First-principles data

SOGGA gives trigonal ordered Ta<sub>0.5</sub>Nb<sub>0.5</sub>Co<sub>2</sub> (#164) (62% unlike-species pairs, P-3m1 ordering) a density of electronic states g(E) within roughly 0.4 eV on either side of the Fermi level of 1.512 states/eV per atom, a spin polarization near E<sub>F</sub> of -12.14 % and a largest on-site spin moment of 1.015 μB.
HSE06 hybrid DFT gives rhombohedral Mn<sub>2</sub>O<sub>3</sub> (#148) (under biaxial strain of -3% in the (0001) plane, other dimensions fixed) a largest on-site spin moment of 4.665 μB. Measurements on unstrained Mn2O3 (Pbca) find an ordered moment of 3.5 μB (for Mn, 2 K, neutron powder diffraction).
r2SCAN+rVV10 predicts that HfMoS3Te (P3m1) has a calculated density of 6.377 g cm⁻³, a ⟨d<sub>NN</sub>⟩ of 2.535 Å, a unit cell dimension a of 3.513 Å, a c of 12.14 Å and a Mo-site bond length averaged over the 6 nearest neighbours of 2.467 Å.
PET-OMAD-S (machine-learned potential) predicts that monoclinic Y<sub>2</sub>Ge<sub>2</sub>Te<sub>7</sub> (#12) has a cell volume per atom of 34.3 Å3/atom.